DFT results

* Y7In3N2 in I4/mmm: DFT (r2SCAN) compression modulus 78 GPa
* Fe2Ga2Sb2O9 in Pbam: r2SCAN+U compression modulus 99 GPa
* beta-GaO(OH) in Pmn21: DFT (r2SCAN) compression modulus 153 GPa
* Fe2Ni9Sb in P4/mmm: DFT (r2SCAN) compression modulus 199 GPa
* Bi2O2Te (bismuth oxytelluride) in I4/mmm: DFT (r2SCAN) compression modulus 80 GPa
* Sc2InS in P63/mmc: DFT (r2SCAN) compression modulus 81 GPa
* Au8GeS6 in Pna21: DFT (r2SCAN) compression modulus 31 GPa
* Co3Al2Si in P-3m1: DFT (r2SCAN) compression modulus 208 GPa
* Tb4RuTe in Pnma: DFT (r2SCAN) compression modulus 61 GPa
* anti-CdI2-type Ti2O in P-3m1: DFT (r2SCAN) compression modulus 198 GPa
* Hf2Si (dihafnium silicide) in I4/mcm: DFT-PBEsol compression modulus 149 GPa
* Sc5HfN6 in C2/m: DFT (r2SCAN) compression modulus 225 GPa
* MgP2 in Pna21: DFT (r2SCAN) compression modulus 59 GPa
* Mg3V2O8 (magnesium orthovanadate) in Cmce: r2SCAN+U+rVV10 compression modulus 123 GPa
* Hg3WO6 in P-1: r2SCAN+rVV10 compression modulus 70 GPa
* CuAl2AsSe2 in I-4m2: r2SCAN+rVV10 compression modulus 76 GPa
* HfTiSb in Pnma: DFT (r2SCAN) compression modulus 124 GPa
* Sr2MgAg2 in C2/c: DFT (r2SCAN) compression modulus 33 GPa
* CaSeO4 in I41/a: r2SCAN+rVV10 compression modulus 94 GPa
* Sr3Ge2P4 in P21/c: r2SCAN+rVV10 compression modulus 55 GPa
* α-SnS in Pnma: r2SCAN+rVV10 compression modulus 33 GPa; vs experimental value: bulk modulus 36.6 GPa (synchrotron powder XRD under pressure)
* Rb2PdF6 in P63mc: r2SCAN+rVV10 compression modulus 29 GPa
* Th3PN3 in R3m: DFT (r2SCAN) compression modulus 133 GPa
* Mg2CdTe3 in I-4m2: r2SCAN+rVV10 compression modulus 40 GPa